Simulation summary

cesium magnesium fluoride (Cs2MgF4) (I4/mmm, No. 139) / r²SCAN / volume: 18.4 Å^3/atom
Pb3O2(SeO3) (Cmc21, No. 36) / GGA-PBE / total magnetic moment per atom: 0.00 Bohr magnetons per atom
Sr3Cr2W2O12 (Pn-3m) / r2SCAN+U / ΔH_f: -2.72 eV/atom
iridium platinum boride (Ir2Pt7B) (R3m, No. 160) / r²SCAN / total magnetic moment per atom: 0.00 Bohr magnetons per atom
alpha-cristobalite SiO2 / r2SCAN0 / computed E_g (direct): 8.65 eV / theoretical density: 2.31 g/cm³ / formation energy ΔE_cp relative to the most competing phases: -392 meV/atom; vs observed: density = 2.26 g/cm³ (cristobalite, X-ray density, phase in fly ash sintered at 1200 C, X-ray diffraction); SiO2 (P42/mnm): optical gap = 8.75 eV (single crystal, 290 K, optical absorption threshold)
CsLi2Au2 intermetallic (I4/mmm, No. 139) / GGA-PBE / theoretical density: 6.48 g/cm³ / formation energy ΔE_cp relative to the most competing phases: 119 meV/atom / E_coh: 2.32 eV/atom / electronic DOS g(E_F): 0.59 per eV per atom
AgAsS2 (Cc, No. 9) / GGA-PBE / ΔH_f: -0.10 eV/atom
platinum tin silicide (Pt5SnSi) (P4/mmm, No. 123) / r²SCAN / shear modulus of elasticity: 77.5 GPa / tensile modulus: 209 GPa
lutetium iridium boride (LuIr2B2) (Fddd, No. 70) / r²SCAN / K_0: 214 GPa
erbium cobalt germanide (Er2CoGe2) (C2/m, No. 12) / r²SCAN / volume: 19.1 Å^3/atom
holmium iron oxide (HoFeO3) (Pnma, No. 62) / r2SCAN+U (remark: 4f moments left out) / largest local moment: 3.93 Bohr magnetons / net magnetization: 0.00 T / ferromagnetic stabilization energy relative to the lowest competing magnetic order: -205 meV per magnetic atom; vs observed: ordered moment = 7.25 μB (for Ho, 1.25 K), saturation magnetisation = 0.00917 T (orthoferrite, weak net moment of canted antiferromagnet)
CaCu intermetallic (P21/m, No. 11) / r²SCAN / volume: 23.6 Å^3/atom
Mg3B2N4 (I213, No. 199) / r²SCAN / computed E_g: 3.90 eV
sodium copper selenide (Na3Cu8Se8) (P4/mmm, No. 123), temperature: 800 / PET-MAD / linear thermal expansivity α averaged over 300–800 K in MD with a foundation potential: 30.3 ×10⁻⁶ K⁻¹
mercury zirconium fluoride (HgZrF6) (I4122, No. 98) / r²SCAN / ΔH_f: -3.10 eV/atom
thorium zirconium oxide (ThZrO4) (P21/m, No. 11) / HSE / computed E_g: 5.03 eV
KTlMnCl6 (Pc) / r2SCAN+rVV10 / total magnetic moment per atom: 0.00 Bohr magnetons per atom
scandium tantalum oxide (ScTaO4) (P21, No. 4) / r²SCAN / total magnetic moment per atom: 0.00 Bohr magnetons per atom
Cs3CoO3(O2) (C2/m, No. 12) / r2SCAN+U / volume: 22.4 Å^3/atom
potassium silver arsenide (K2AgAs) (Cmcm, No. 63) / r²SCAN / volume: 29.7 Å^3/atom; vs observed: K2AgAs (C2221): volume = 29.86 Å³/atom (diffraction)
Ta2NbWCo2 intermetallic (Fmm2, No. 42) / r²SCAN / total magnetic moment per atom: 0.00 Bohr magnetons per atom
K3NaW2Tc2O12 (I-42d, No. 122) / r2SCAN+rVV10 / total magnetic moment per atom: 0.00 Bohr magnetons per atom
CeNi2Zn intermetallic (R-3m, No. 166) / r²SCAN / theoretical density: 8.74 g/cm³ / E_coh: 4.02 eV/atom / electronic DOS g(E_F): 0.88 per eV per atom
Ti2VBN2 (Cmcm, No. 63), non-spin-polarized / GGA-PBE / theoretical density: 5.43 g/cm³ / E_coh: 6.89 eV/atom / electronic DOS g(E_F): 0.37 per eV per atom
iron vanadium oxide (Fe4V3O13) (R3m, No. 160) / r2SCAN+U / volume: 14.3 Å^3/atom
CsBrF6 (P63mc, No. 186) / GGA-PBE / ΔH_f: -1.50 eV/atom
cerium chromium aluminum carbide (Ce2Cr4Al3C3) (C2/m, No. 12) / r²SCAN / theoretical density: 5.85 g/cm³ / formation energy ΔE_cp relative to the most competing phases: -15 meV/atom / E_coh: 4.91 eV/atom / electronic DOS g(E_F): 0.31 per eV per atom
beta-TaON (P21/c, No. 14) / PBEsol, fully quasi-harmonic / full-QHA α_V/3 at 300 K (PBEsol): 4.4 ×10⁻⁶ K⁻¹
lithium magnesium arsenide (LiMgAs) (P4/nmm, No. 129) / r2SCAN+rVV10 / ΔH_f: -0.86 eV/atom
rubidium lanthanum oxide (RbLaO2) (R-3m, No. 166) / r2SCAN+U / computed E_g (direct): 3.87 eV
ThBr2F2 (Cmcm, No. 63) / r2SCAN+rVV10 / ΔH_f: -3.21 eV/atom
uranium iridium palladium boride (U2Ir5PdB2) (P4/mmm, No. 123) / r2SCAN+rVV10 / computed E_g: 0.00 eV